r²SCAN+U run on Mn4NF5 in P1 finished: magnetic moment = 0.00 Bohr magnetons per atom
HSE06 hybrid DFT run on Ca6WMoO12 in R3 finished: calculated VBM–CBM gap = 4.23 eV
r2SCAN meta-GGA run on CdGaBO4 in I-4 finished: formation energy = -2.05 eV atom⁻¹
r2SCAN meta-GGA run on Mg3Au2Hg in P4/mmm finished: B_0 = 76 GPa
PBEsol+DMFT at 600 K with a fixed double counting run on WCoB in Pnma, double counting: fixed, kelvin: 600 finished: magnetic-ion character at the poorer band edge in DMFT, set to 0 if gapless or if a wide band determines the gap = 0.0 %
r²SCAN+rVV10 run on Ni2SBr2 in P63/mmc finished: V/N = 19.2 A^3/atom
r²SCAN+rVV10 run on LaBi2O4Cl in P4/mmm finished: D_calc = 7.76 g/cm³, energy relative to competing phases = -57 meV per atom, cohesive energy (E_coh) = 5.00 eV atom⁻¹
HSE06 hybrid DFT run on YMoI4Br2 in C2 finished: calculated minimum direct band gap = 3.08 eV
HSE06 hybrid DFT run on TlSnSbSe3 in P-1 finished: calculated minimum direct band gap = 0.88 eV
r2SCAN meta-GGA run on EuSi2O2N2 in Cmc21 finished: D_calc = 5.20 g/cm³, cohesive energy (E_coh) = 6.05 eV atom⁻¹
DFT (PBE) run on CsLaIrO6 in P312 finished: V/N = 21.5 A^3/atom
r2SCAN meta-GGA run on La3Fe2Mo2O12 in P1 (remark: the magnetic order is undecided) finished: magnetic moment = 0.37 Bohr magnetons per atom
r2SCAN meta-GGA run on K7Mn2O6Br3 in P-6 finished: V/N = 29.5 A^3/atom
r2SCAN meta-GGA run on Fe3C-type Pd3Si finished: V/N = 14.5 A^3/atom
r²SCAN+rVV10 run on CsVH3 in P63/mmc finished: formation energy = -0.36 eV atom⁻¹
a learned potential, which relaxed it where DFT didn't run on YIrH6 in R-3m finished: equilibrium volume predicted by a machine-learned interatomic potential = 8.13 A^3/atom, energy of formation from structural optimisation using only a machine-learning force field = -0.462 eV atom⁻¹, energy above the hull after geometry optimization with a machine-learning force field alone = -38 meV per atom
DFT (PBE) run on Fe2WO6 in P42/mnm finished: formation energy = -1.61 eV atom⁻¹
HSE06 hybrid DFT run on Cs4SnF6 in Cm finished: calculated VBM–CBM gap = 4.32 eV
r2SCAN meta-GGA run on NbMoSi4 in P6422 finished: G = 160 GPa, elastic modulus = 380 GPa
HSE06 hybrid DFT run on NaLi3(SO4)2 in C2 finished: calculated minimum direct band gap = 7.65 eV, D_calc = 2.43 g/cm³, energy relative to competing phases = 48 meV per atom
r2SCAN meta-GGA run on Li2NiF4 (dilithium nickel tetrafluoride) in P1 finished: V/N = 10.0 A^3/atom
r2SCAN meta-GGA run on InSnBr3 in R3c finished: high-frequency dielectric constant ε_∞ (r2SCAN) = 5.24
r²SCAN+rVV10 run on Mg(OH)2 in Pna21 finished: magnetic moment = 0.00 Bohr magnetons per atom
r2SCAN meta-GGA run on Hf2Zr in Immm finished: magnetic moment = 0.00 Bohr magnetons per atom
DFT (PBE) run on V2SiO4 in Fd-3m finished: calculated VBM–CBM gap = 0.42 eV
a study of an altermagnet's splitting in HSE06 (with r²SCAN+U's k-mesh correction) run on NdCrO3 (neodymium orthochromite) in Pnma (remark: from a coarse k-mesh) finished: average altermagnetic splitting ⟨ΔE⟩ from HSE06 = 0.018 eV
r2SCAN meta-GGA run on K4O(O2) in C2/m finished: V/N = 20.1 A^3/atom
r2SCAN meta-GGA run on UAsS in I4/mmm finished: V/N = 21.4 A^3/atom; vs experiment: UAsS (P4/nmm): volume = 20.41 Å³/atom (diffraction)
r2SCAN meta-GGA run on UGaGe in Cc finished: formation energy = -0.38 eV atom⁻¹
DFT (PBEsol) run on CaLu2O4 in Cmcm finished: V/N = 13.1 A^3/atom; vs experiment: CaLu2O4 (Pnma): volume = 13.29 Å³/atom (diffraction)
HSE06 hybrid DFT run on BeSiO3 in I-42d finished: formation energy = -2.80 eV atom⁻¹
r2SCAN meta-GGA run on Ru2VGa in I4/mmm finished: V/N = 13.3 A^3/atom